DFT results

4H-silicon carbide, +3.6% (0001) biaxial strain; PBE0@PBE; calculated bandgap: 3.5 eV [measured: unstrained SiC (4H, P63mc): band gap = 3.2 eV (298 K)]
HfSi2O6 (No. 21); PBE; mean atomic volume: 17 Å3/atom
Sn2Ge2SeTe3 (Cm), +0.75% uniaxial strain along [001]; PBE (remark: doubtful: the gap is so narrow that the bands may be inverted); orientationally averaged effective hole mass (harmonic average): 0.337 mₑ
Ge2BiSbTeSe4 (No. 8), -3.6% (100) biaxial strain; PBEsol; half-trace of the in-plane stress tensor (compression negative): -4.811 GPa
lanthanum gallium aluminum selenide La2GaAlSe6 (No. 12); SCAN; calculated bandgap: 0.6 eV
WMoSe3Te, ultrathin sheet, +1.5% in-plane uniaxial strain perpendicular to the shortest lattice vector; RPBE; calculated lowest direct bandgap: 1.252 eV
Al2B2N3Sb (No. 156), under 10 GPa; PBEsol; cell parameter a: 3.050 Å; lattice constant c: 10.41 Å; ρ_calc: 4.739 g/cm³; average nearest-neighbour interatomic distance: 1.713 Å; minimum first-shell coordination distance d_min of Al: 1.858 Å; distance from Al to its farthest first-shell neighbor: 1.870 Å
sodium lanthanum hafnium oxide NaLaHf2O6 (No. 38); LAK; CBM effective mass: 0.98 mₑ
InGaPSb (P3m1), +0.5% biaxial strain in the (0001) plane; PBEsol; mean atomic volume: 27 Å3/atom
Na2SrSiS4 (I-42m); r²SCAN; cell parameter a: 7.078 Å; lattice constant c: 7.465 Å; ρ_calc: 2.575 g/cm³; average nearest-neighbour interatomic distance: 2.391 Å [measured: Na2SrSiS4 (trigonal, R3c): density = 2.638 g/cm³ (calculated from lattice parameters)]
trigonal Te (P3121), +2.25% shear strain between [1-100] and [11-20]; PBEsol+D3(BJ); min. optical phonon freq. at Γ (imag. as negative): 78.32 1/cm
InSbSe3 (No. 160); LDA; average DOS within approximately ±0.2 eV of the Fermi level: 0.416 states/eV per atom
niobium vanadium oxide NbVO5 (No. 8), -3.6% (001) biaxial strain; HSE06+D3(BJ)-ATM; calculated lowest direct bandgap: 3.672 eV
ScB5N6 (R32), at 1.5 GPa; PBE+D3(BJ); CBM effective mass: 0.65 mₑ
Sn2Ge3Si7 (No. 156); SevenNet-0 (machine-learned potential); B0: 64 GPa
mercuric telluride (No. 194); PBE+D3; average DOS within approximately ±0.2 eV of the Fermi level: 0.480 states/eV per atom; mean Fermi velocity ⟨vF⟩: 6.858 10⁵ m/s; relative energy vs. the wurtzite polymorph: 107.5 meV atom⁻¹
In2PAs (P-4m2); LDA; mean atomic volume: 26 Å3/atom
Mg3SSeTe (No. 156); PBE+D3(BJ); orientationally averaged effective hole mass (harmonic average): 0.505 mₑ
CdZnGe2O6 (No. 146); PBEsol (remark: doubtful); orientationally averaged effective hole mass (harmonic average): 2.843 mₑ
rock-salt titanium monocarbide (No. 225), +1.5% (001) biaxial strain; PBEsol; ρ_calc: 4.906 g/cm³; average nearest-neighbour interatomic distance: 2.133 Å; minimum first-shell coordination distance d_min of C: 2.133 Å; distance from C to its farthest first-shell neighbor: 2.179 Å; out-of-plane strain normal to (001): -0.656 % [measured: unstrained TiC (cubic fcc, Fm-3m): density = 4.91 g/cm³]
AlB2N2As (No. 8); GW (G0W0 from PBE); calculated bandgap: 2.2 eV
TiMo (C2/m); r²SCAN; mean atomic volume: 16 Å3/atom
tantalum titanium nitride TaTiN2 (No. 174); PBE; ρ_calc: 9.667 g/cm³; average nearest-neighbour interatomic distance: 2.069 Å; cell parameter a: 5.164 Å; lattice constant c: 5.732 Å; mean bond length between the Ti site and its 6 nearest neighbours: 2.137 Å
manganese germanide Mn3Ge (No. 223), under uniaxial strain of -2% in the [001] direction; PBEsol; average DOS within approximately ±0.2 eV of the Fermi level: 1.397 states/eV per atom; spin polarization near the Fermi level: 39.39 %; largest on-site spin moment: 0.770 μB; E_strain: 4.101 meV atom⁻¹; stress along the uniaxial loading direction (positive for tension): -6.003 GPa [measured: Mn3Ge (P63/mmc): ordered moment = 2.5 μB (for Mn, roughly, at 100 K, by neutron diffraction, on a powder)]
titanium molybdenum tin sulfide TiMo2SnS8 (No. 12); GFN1-xTB (tight binding); average DOS within approximately ±0.4 eV of the Fermi level: 0.669 states/eV per atom
Mg7SeTe6 (No. 166), ε_biax = +2.4% in the (0001) plane, all other strains zero; PBE; calculated lowest direct bandgap: 0.995 eV
Na5Cl3I2 (No. 12), -0.5% (001) biaxial strain; PBE; cell parameter a: 14.03 Å; lattice parameter b: 4.263 Å; lattice constant c: 10.58 Å; ρ_calc: 2.860 g/cm³; average nearest-neighbour interatomic distance: 2.896 Å; minimum first-shell coordination distance d_min of Na: 2.794 Å
K2NiF4-type calcium orthogermanate, under 10 GPa; PBEsol; cell parameter a: 3.657 Å; lattice constant c: 11.47 Å; ρ_calc: 4.692 g/cm³; average nearest-neighbour interatomic distance: 1.944 Å; minimum first-shell coordination distance d_min of O: 1.829 Å; distance from O to its farthest first-shell neighbor: 1.880 Å [measured: Ca2GeO4 (K2NiF4 type, I4/mmm) at ambient pressure: a = 3.7, c = 11.88 Å (298 K, X-ray powder diffraction), density = 4.42 g/cm³ (298 K, X-ray density, X-ray powder diffraction)]
W2MoSi6 (C222), +2.4% biaxial strain in the (001) plane; PBE; E_strain: 18.07 meV atom⁻¹; half-trace of the in-plane stress tensor (compression negative): 8.536 GPa
Ni4GeSi3 (No. 146); RPBE; average DOS within approximately ±0.2 eV of the Fermi level: 0.371 states/eV per atom
Ta3SbO10 (No. 6), under uniaxial strain of +0.8% in the [100] direction; PBEsol; mean atomic volume: 17 Å3/atom
magnesium cadmium zinc oxide Mg2CdZn2O5 (No. 160), +2.25% (10-10) biaxial strain; PET-OMAD-S (machine-learned potential); mean atomic volume: 13 Å3/atom